Compound & Symmetry & Case & Method & Remark & Result & experimental value \\
\hline
hexagonal CuSrSb & P6$_3$/mmc & - & r²SCAN & - & unit-cell edge length a 4.514 Å; lattice parameter c 8.896 Å & a = 4.52, c = 8.81 Å (single crystal, single-crystal X-ray photographs) \\
monoclinic GeSi$_6$ & Cm & substitutional As impurity at the Ge site (site 2 of 2), on 1 of 6 sublattice sites & RPBE & doubtful: the k-points may have missed a band edge, or a crossing of bands & calculated largest spacing between adjacent energy levels near the Fermi level 0.600 eV; calculated HOMO-LUMO gap 0.000 eV & - \\
rock-salt PbTe & Fm-3m & (001) surface, 6.4 Å film & WC & doubtful: the k-points may have missed a band edge, or a crossing of bands & IP 4.63 eV & PbTe (Fm-3m): ionisation energy = 4.9 eV (photoemission threshold) \\
rock-salt TiC & Fm-3m & (001) surface, 17.2 Å film & PBEsol & - & calculated E$_{gap}$ 0.00 eV & - \\
tetragonal Ni$_3$S$_4$ (trinickel tetrasulfide) & I4$_1$/amd & neutral antisite S on the Ni sublattice (4-fold site), supercell of 28 atoms, under sulfur-rich conditions & LDA & doubtful: it includes the strain energy of another functional's geometry & defect formation energy 0.92 eV & - \\
Heusler AlFe$_2$Mn & - & - & PBEsol & not the ground state & unit-cell edge length a 5.600 Å & a = 5.816 Å (L21, 298 K) \\
trigonal NiPdSi & P3m1 & - & r²SCAN & - & DOS within ~0.2 eV of E$_F$ 0.465 states/eV per atom & - \\
trigonal VSe$_2$ (vanadium(IV) selenide) & P$\bar{3}$m1 & two-dimensional crystal, 1-layer slab & vdW-DF & - & magnetization M 0.20 μB/atom & - \\